Simulation summary

DSH gives C14H12N2Se4 (P-1) (at 2 gigapascals) a theoretical minimum direct band gap of 1.641 eV.
HISS predicts that C8H12 (C2/c) (at 6 gigapascals) has a theoretical minimum direct band gap of 7.956 eV and a hole effective mass (harmonic mean over directions) of 3.749 m_0.
MGGAC predicts that tetragonal CHN (at 1 gigapascals) has a theoretical minimum direct band gap of 7.741 eV.
HSE06+D3(BJ) gives C8H26Al2N4 (P-1) (at 3 gigapascals) a theoretical minimum direct band gap of 5.258 eV and a hole effective mass (harmonic mean over directions) of 2.832 m_0.
rev-vdW-DF2 predicts that GeAs4STe6 (P-3m1) (+1.5% isotropic strain within the (0001) plane) has a theoretical minimum direct band gap of 0.267 eV.
HSE06 gives GaAl5B2N8 (P3m1) a theoretical minimum direct band gap of 4.815 eV.
HSE06 gives HgHfN2 (P3m1) a theoretical minimum direct band gap of 1.367 eV.
HSE06 predicts that Sc6YInAl4N12 (Cm) has a theoretical minimum direct band gap of 3.796 eV.
HSE06 gives Ca2SiSe4 (P2_1/m) (in the unit cell of Ca2SiS4) a theoretical minimum direct band gap of 2.829 eV.
GW (G₀W₀@r2SCAN) predicts that Li8WSe3O16 (P2) has a theoretical minimum direct band gap of 5.330 eV and a median optical transition energy E_med of 12.50 eV.
r²SCAN predicts that CaGeP2O8 (C2/c) has a theoretical minimum direct band gap of 5.264 eV.
HSE03 gives W2MoS6 (P-6m2) a theoretical minimum direct band gap of 1.776 eV.
SCAN gives bismuth(III) arsenate (I4_1/a) a theoretical minimum direct band gap of 3.505 eV.
LMBJ gives C6Cl4O2 (P21/c) a theoretical minimum direct band gap of 2.418 eV.
r²SCAN predicts that coesite (silicon dioxide) (-0.8% isotropic strain within the (010) plane) has a theoretical minimum direct band gap of 6.792 eV. In experiments on unstrained SiO2 (P42/mnm), the optical gap is 8.75 eV (single crystal, 290 K, optical absorption threshold).
GW (G₀W₀@r2SCAN) gives GaBN2 (P-6m2) a theoretical minimum direct band gap of 3.402 eV.
evGW0@PBEsol gives InAl4AsSb4 (Imm2) (on the lattice of GaAl4AsSb4) a theoretical minimum direct band gap of 1.764 eV.
HSE06 predicts that In2Ga2BAs5 (Cm) (-2% axial strain in the [100] direction) has a theoretical minimum direct band gap of 1.027 eV, a strain energy Es of 4.040 meV per atom and a uniaxial stress (tension positive) of -2.724 GPa.
r2SCAN+D3(BJ) predicts that C4H12Cl6O4Ta2 (P-1) has a theoretical minimum direct band gap of 3.720 eV.
HSE06+D3 predicts that C5H4N2O3S2 (P-1) (at 2 GPa) has a theoretical minimum direct band gap of 3.262 eV.
HSE06 gives ZnPb2SnS4 (C2/m) a theoretical minimum direct band gap of 1.026 eV.
HSE06 gives Ge2As2Te5 (P-3m1) (+1% axial strain in the [0001] direction) a theoretical minimum direct band gap of 0.649 eV.
HSEsol gives BaCa3Zn2N2As2 (Pm) a theoretical minimum direct band gap of 1.482 eV and a median optical transition energy E_med of 4.372 eV.
rVV10 predicts that CH3N3O2Se (P-1) (at 4 gigapascals) has a theoretical minimum direct band gap of 3.029 eV.
HSE06 predicts that MgCdSeTe (P3m1) has a theoretical minimum direct band gap of 1.788 eV.
r2SCAN+D4 predicts that C7H6N4O (P-1) has a theoretical minimum direct band gap of 2.328 eV.
HSE06+D3 predicts that boron monosulfide (Fmm2) (in the unit cell of BSe) has a theoretical minimum direct band gap of 3.695 eV.
r²SCAN gives Cd3Hg2SSe4 (R3m) (+1% axial strain in the [0001] direction) (remark: doubtful: the gap is so narrow that the bands may be crossed or inverted) a theoretical minimum direct band gap of 0.070 eV.
GW (G₀W₀@PBEsol) gives Hf2PtS2Se4 (Cm) (-1% axial strain in the [001] direction) a theoretical minimum direct band gap of 1.581 eV.
HSEsol predicts that YTaN2O (P3_221) has a theoretical minimum direct band gap of 2.889 eV. When YTaN2O (alloy, Pnma) is measured, the band gap is 2.1 eV (diffuse reflectance).
LDA+U predicts that Sr2ZrHfO6 (Fm-3m) (in the unit cell of Sr2ZrTiO6) has a theoretical minimum direct band gap of 3.565 eV.
HSE06 predicts that Cs2La2TeSe3 (P3m1) has a theoretical minimum direct band gap of 2.851 eV and a hole effective mass (harmonic mean over directions) of 0.685 m_0.